First-principles data

* FeLuO3 orthoferrite: HSE06 a 5.554 angstrom, unit cell dimension b 7.605 angstrom, c 5.225 angstrom, mass per unit volume 8.390 g/cm³, average nearest-neighbour interatomic distance 2.042 angstrom, shortest interatomic distance d_min 2.001 angstrom [lab value: a = 5.215, b = 5.554, c = 7.564 Å (orthorhombic perovskite, Pbnm setting, powder XRD, on the paper's own axes), density = 8.46 g/cm³ (single crystal, X-ray density, X-ray diffraction)]